Calculated properties

compound & symmetry & case & theory & remark & result & experiment \\
\hline
NiAs-type VS & P63/mmc & at 2.5 GPa & r²SCAN & - & mean atomic volume 13.1 Å3/atom & VS (P63/mmc) at ambient pressure: volume = 14.21 Å³/atom (diffraction) \\
YC2 & C2/c & - & r²SCAN & - & formation energy from the elements -0.45 eV/atom & YC2 (I4/mmm): formation enthalpy = -26 kcal/mol, or -0.376 eV/atom (298.15 K) \\
Zr3TiO8 & Pmm2 & - & DFT-LDA & doubtful & electron band mass 2.54 m₀ & - \\
Pb2Sr3O7 & Cmcm, No. 63 & - & r²SCAN & - & ρ 6.965 g cm⁻³; average nearest-neighbor distance 2.231 Å; lattice parameter a 20.83 Å; b lattice parameter 6.084 Å; c-axis length 5.940 Å; average of the 6 shortest interatomic distances from the Pb site 2.170 Å & - \\
In2Zr2Se3S3 & Pm & +3% biaxial strain in the (001) plane & r²SCAN & - & maximum distance from Se to its first-shell neighbors 2.843 Å; strain along the (001) plane normal -0.362 % & - \\
wolframite-type MgWO4 & P2/c & - & HSE & - & calculated minimum direct energy gap 4.977 eV & band gap = 4.06 eV (wolframite, direct, optical absorption) \\
USbAsO6 & - & two-dimensional crystal, in-plane εxx = εyy = +1% & HSE & - & calculated minimum direct energy gap 3.756 eV; E_strain 1.155 meV/atom; average in-plane stress (tensile positive) 0.607 N/m & - \\
Si2H2Cl4 & P2_1/c, No. 14 & - & r²SCAN+rVV10 & - & min. Cl–1NN distance 2.050 Å; maximum distance from Cl to its first-shell neighbors 2.051 Å & - \\
Bi4In2CuAu & P3m1, No. 156 & biaxially strained by +1% in the (0001) plane & r²SCAN & - & mean atomic volume 27.7 Å3/atom & - \\
Ga4ScY3O12 & Pm, No. 6 & - & r²SCAN+D3(BJ) & - & electron band mass 0.53 m₀ & - \\
Ta2LaNaO6 & Fm-3m, No. 225 & - & MACE-MPA-0 (machine-learned potential) & - & softest optical mode frequency at q = 0 (negative if unstable) -126.5 cm⁻¹ & - \\
PbY2C & P6_3/mmc, No. 194 & at the lattice parameters of Y2SnC & HISS & - & density of states within about 0.2 eV of the Fermi energy 0.283 states/eV per atom & - \\